Computed values

## tungsten cobalt phosphide WCoP in Pnma, #62, compare: mixture
PBEsol against the same mixture results
energy above the competing phase assemblage at the GGA-PBEsol level: -59 meV atom⁻¹

## sodium iron molybdenum oxide Na₂Fe₂MoO₅ in P-1, #2
r2SCAN+U results
site magnetic moment (max.): 4.02 μB
spontaneous magnetization: 0.00 T
energy advantage of parallel spin alignment over the best alternative arrangement: -72 meV per magnetic atom

## HRbS₂V₂ in P4/mmm, #123
r2SCAN+rVV10 results
total magnetic moment per atom: 0.0 μ_B/atom

## NaCuSe in F-43m
hybrid DFT (HSE06) results
total magnetic moment per atom: 0.0 μ_B/atom

## Ba₂LaNbO₉Sc₂ in P-3m1, #164
the RPA on formation and cohesion (on PBEsol's orbitals) results
RPA energy of formation ΔEf: -3.43 eV per atom

## nickel titanium sulfide NiTiS₃ in C2/m, #12
DFT (r2SCAN) results
volume per atom: 17 Å^3/atom

## TaRu intermetallic in P4/mmm, #123
DFT (r2SCAN) results
volume per atom: 16 Å^3/atom
experimental value: volume = 15.79 Å³/atom (diffraction)

## iron aluminum oxide FeAl₃O₆ in R-3, #148
r2SCAN+U results
density ρ: 4.32 g/cm^3